Formula  Space group  Case  Functional  Static dielectric constant ε0  measured
LiYPtSn  F-43m  -  GGA-PBEsol  25  -
Ba3In2O6  I4/mmm  -  GGA-PBEsol  29  -
Ca2MgO3  P-3m1  -  r²SCAN  14  -
LaLuV2O8  I-4m2  +1% biaxial strain in the (001) plane  GGA-PBEsol  13  -
Li5NBr2  Immm  -  GGA-PBEsol  8  -
ZnGa2O4  Imma  -  GGA-PBEsol  12  ZnGa2O4 (Fd-3m): static permittivity 10.5 (microwave Hakki-Coleman resonator)
Rb2TeCl6  I4/m  -  GGA-PBEsol  9  -
CsRbNaAlH6  F-43m  +0.5% biaxial strain in the (001) plane  r²SCAN  8  -